MS-PBEl gives Sn₂SrBa₂O₇ (I4/mmm) (10 GPa) a calculated band gap of 3.19 eV.
DFT-LDA gives HfCoPdIn (P-43m) (remark: doubtful) a net magnetic moment of 0.16 μB per atom.
SevenNet-l3i5 (machine-learned potential) gives PtCo₄Ti (F4̄3m) a lowest optical phonon at the zone centre (negative if imaginary) of -89.61 cm⁻¹.
Measurements on C8H12N4 (P-1) find a volume of 9.86 Å³/atom (183 K, diffraction). PET-MAD-S 1.6+D3(BJ) (machine-learned potential) gives C₈H₁₂N₄ (P1̄) a volume of 9.5 Å³ per atom.